Simulation summary

RuPN (Pmn2_1, No. 31)
functional: HSE06
theoretical VBM–CBM gap: 0.53 eV

InGaAl3Sb5 (Cm, No. 8), (0 1 0)-oriented surface, 6.6 Å thick layer
functional: HSE06
theoretical VBM–CBM gap: 0.63 eV

Ru3RhAl4 (P4/mmm, No. 123), (1 1 0)-oriented surface, 4.2 Å thick layer
functional: HSE06
theoretical VBM–CBM gap: 0.00 eV

Os4SiGe3 (R3)
functional: evGW0@PBEsol
theoretical VBM–CBM gap: 0.72 eV

Au5Cu2 (C2/c, No. 15), (0 0 1)-oriented surface, 10.9 Å thick layer
functional: HSE06
theoretical VBM–CBM gap: 0.00 eV

VGaF6 (P-1, No. 2)
functional: GW (G0W0@r²SCAN)
theoretical VBM–CBM gap: 4.84 eV

BaSrPt (P3m1, No. 156), (11-20)-oriented surface, 4.4 Å thick layer
functional: HSE03
remark: doubtful: the gap is so narrow that the bands may be crossed or inverted
theoretical VBM–CBM gap: 0.06 eV

MgSe2 (C2/m, No. 12)
functional: LDA
theoretical VBM–CBM gap: 0.00 eV

La3CeCu2O8 (Amm2, No. 38)
functional: MS-B86bl
theoretical VBM–CBM gap: 0.00 eV

Sb4Se3Te3 (Immm, No. 71), (0 0 1)-oriented surface, 10.8 Å thick layer
functional: HSE06
theoretical VBM–CBM gap: 0.00 eV
experiment: bulk Sb2Se1.5Te1.5 (alloy): optical gap 0.09 eV (optical properties)

YScRuAg (P4mm, No. 99), (1 1 0)-oriented surface, 9.3 Å thick layer
functional: optB88-vdW
theoretical VBM–CBM gap: 0.00 eV

Pd2AuZn (Fm-3m, No. 225), (1 1 0)-oriented surface, 4.4 Å thick layer
functional: r2SCAN
theoretical VBM–CBM gap: 0.00 eV

In2PbF4 (I4/mmm, No. 139)
functional: HISS+SOC
theoretical VBM–CBM gap: 1.19 eV

SnO2 (Fd-3m, No. 227)
functional: HSE06
theoretical VBM–CBM gap: 3.68 eV
experiment: SnO2 (rutile, P42/mnm): band gap 3.8 eV (powder, UV-vis-NIR diffuse reflectance)

La2Fe3 (P-3m1, No. 164)
functional: HSE06
theoretical VBM–CBM gap: 0.00 eV

Ru2CoNi3 (P3m1)
functional: HSE06
theoretical VBM–CBM gap: 0.00 eV